Q: What does PBEsol give for In₄Al₂P₃Sb₃ in P3m1, trigonal (uniaxial strain ∥ [0001]: +2.25%, transverse dimensions constant)?
A: The mean nearest-neighbour distance is 2.587 angstrom, the minimum first-shell coordination distance d_min of P is 2.387 angstrom and the maximum distance from P to its first-shell neighbors is 2.616 angstrom.

Q: What does PBEsol give for Ti₃InO₆ in R3, rhombohedral?
A: The ρ is 5.359 g/cm^3, the mean nearest-neighbour distance is 2.002 angstrom, the lattice constant a is 5.200 angstrom, the c-axis lattice parameter is 14.07 angstrom and the average distance from the In site to its 6 nearest neighbors is 2.218 angstrom.

Task: estimate the PBE result for Ba₂ZrPbO₆ in Fm3̄m, cubic.
Answer: electron band mass 0.37 m_e

Task: estimate the AM05 result for SrAg₂ZrTe₄ in Cmm2, orthorhombic.
Answer: calculated E_gap 0.85 eV

Q: What does SevenNet-0 (machine-learned potential) give for SnO₂ in P4₂/nmc, tetragonal?
A: The volume per atom is 12.0 Å³ per atom.
In the lab, SnO2 (P42/mnm) shows a volume of 11.92 Å³/atom (diffraction).

Q: What does PBEsol give for zinc blende Si₀.₅Ge₀.₅?
A: The GH is 56.27 GPa, the E_VRH is 137.3 GPa, the C11 is 137.7 GPa, the C12 is 53.58 GPa and the C44 is 68.39 GPa.

Task: estimate the PBEsol result for La₂NiTiO₆ in P4/mmm, tetragonal.
Answer: lattice constant a 3.873 angstrom, c-axis lattice parameter 7.670 angstrom, ρ 6.933 g/cm^3 and mean nearest-neighbour distance 2.062 angstrom

Task: estimate the PBE result for Ag₅CuIn₂ in Pmm2, orthorhombic (ε_[010] = +2%, uniaxial).
Answer: DOS near EF (about ±0.2 eV) 0.340 states/eV per atom, energy difference ΔE with respect to the unstrained lattice 1.556 meV/atom and uniaxial stress (tension positive) 0.932 GPa

Q: What does PBEsol give for TiMnSi₂ in P2₁, monoclinic (ε_[001] = -1%, uniaxial)?
A: The lattice constant a is 4.662 angstrom, the unit-cell parameter b is 4.771 angstrom, the c-axis lattice parameter is 4.613 angstrom, the ρ is 5.149 g/cm^3, the mean nearest-neighbour distance is 2.358 angstrom and the minimum first-shell coordination distance d_min of Mn is 2.261 angstrom.

Task: estimate the PBE result for ordered InP₀.₅Sb₀.₅ in P3m1, trigonal (remark: without LO-TO splitting).
Answer: ω_max(Γ) 279 1/cm

Q: What does PBEsol give for Ba2FeNbO6 in P4/mmm (-1.6% biaxial strain in the (110) plane)?
A: The calculated E_gap is 0.00 eV.

Task: estimate the SevenNet-0 (machine-learned potential) result for CdHgSTe in P4/mmm (at 3 GPa).
Answer: volume per atom 24.5 Å³ per atom

Q: What does PBE give for In₂Ga₃AlN₆ in Cm, monoclinic ((100) plane strained biaxially by -1.2%)?
A: The hole effective mass (harmonic mean over directions) is 0.355 m_e, the energy difference ΔE with respect to the unstrained lattice is 3.228 meV/atom and the average in-plane normal stress (+ tensile, − compressive) is -3.327 GPa.

Task: estimate the PBEsol result for ordered Ga₀.₃₇₅Al₀.₆₂₅N in P3m1, trigonal (P3m1 site ordering, fraction of unlike pairs = 38%).
Answer: formation enthalpy -1.18 eV per atom

Task: estimate the LDA result for In₃As₂Sb in I4̄m2, tetragonal.
Answer: C44 33.38 GPa, Poisson's ratio (Hill) 0.297, calculated Vickers hardness (empirical relation) 3.855 GPa, longitudinal wave speed cL in a polycrystal 3.920 km s⁻¹, aggregate shear-wave velocity VS 2.106 km s⁻¹ and ΘD (elastic) 226.2 K

Q: What does HSE06@PBE give for Y2InN3 in P-3m1 (at 10 GPa)?
A: The calculated smallest direct gap is 3.121 eV.

Q: What does r²SCAN give for ordered Al₀.₅Sc₀.₂₅In₀.₂₅N in P2/m, monoclinic?
A: The average distance from the Al site to its 6 nearest neighbors is 2.084 angstrom.

Task: estimate the LDA result for Ti₆InPb in P6̄m2, hexagonal (remark: doubtful).
Answer: DOS near EF (about ±0.2 eV) 0.862 states/eV per atom

Task: estimate the LDA result for Ti₃Nb₃Al₂C₄ in P3m1, trigonal.
Answer: DOS near EF (about ±0.4 eV) 0.324 states/eV per atom

Task: estimate the r²SCAN result for ordered InGa₀.₅Al₀.₅S₃ in R3, rhombohedral (remark: doubtful: it includes the strain energy of another functional's geometry).
Answer: formation enthalpy -0.82 eV per atom

Task: estimate the PBE result for MoWO₅ in I4mm, tetragonal (under 5 GPa).
Answer: volume per atom 17.3 Å³ per atom

Task: estimate the PBEsol result for Ni₄MgGe in P6̄m2, hexagonal.
Answer: DOS near EF (about ±0.2 eV) 0.629 states/eV per atom

Q: What does PBE give for MnFe₂Cu₂In in Cmc2₁, orthorhombic?
A: The maximum atom-resolved spin moment is 3.540 μ_B.

Q: What does WC give for TiW₂TaSi₄ in Pmm2, orthorhombic?
A: The DOS near EF (about ±0.2 eV) is 0.447 states/eV per atom.

Task: estimate the r²SCAN result for Ni4SnSi3 in R3.
Answer: DOS near EF (about ±0.2 eV) 0.383 states/eV per atom

Task: estimate the MACE-MPA-0+D3(BJ) (machine-learned potential) result for Y3In4AlN8 in C222 (+1.5% uniaxial strain along [100]).
Answer: energy difference ΔE with respect to the unstrained lattice 1.955 meV/atom and uniaxial stress (tension positive) 3.174 GPa

Task: estimate the optB88-vdW result for NaLaRu₂O₆ in P4/mmm, tetragonal.
Answer: magnetization M 0.07 μB per atom

Task: estimate the PBEsol result for Na2La2Ti3O10 in I4/mmm (+1.5% biaxial strain in the (001) plane).
Answer: strain perpendicular to the (001) plane -1.383 %

Q: What does LDA give for Ba₂NiVO₆ in P4/mmm, tetragonal?
A: The magnetization M is 0.04 μB per atom.

Task: estimate the PBEsol result for Sr3V2O8 in R-3m (+2.4% uniaxial strain along [0001]).
Answer: mean transverse strain ε_trans -0.875 %

Task: estimate the PET-OMAD-S+D3(BJ) (machine-learned potential) result for Ti₂SiN₄ in I4̄2d, tetragonal.
Answer: formation enthalpy -1.36 eV per atom

Task: estimate the PBE+D3(BJ) result for InS in P6̄m2, hexagonal ((0001) plane strained biaxially by +1.5%).
Answer: lowest zone-center optical phonon frequency (negative if imaginary) 24.47 1/cm